Li2CdSiTe4 (I-4); r²SCAN; elastic stiffness coefficient c33 38.16 GPa; elastic stiffness coefficient c44 17.26 GPa
2H-MoS2 (P63/mmc), at 1 GPa; GFN1-xTB (tight binding) (remark: doubtful: it relaxed to a cell whose proportions differ from the given one's by over 8%); elastic stiffness coefficient c33 96.42 GPa; elastic stiffness coefficient c44 8.31 GPa; vs observed: MoS2 (P63/mmc): C44 18.1 GPa (extrapolated to the bulk, at room temperature, by Raman spectroscopy of interlayer modes, on thin flakes of 2 to 13 layers); MoS2 (P63/mmc) at ambient pressure: C33 55.19 GPa (Raman interlayer breathing modes)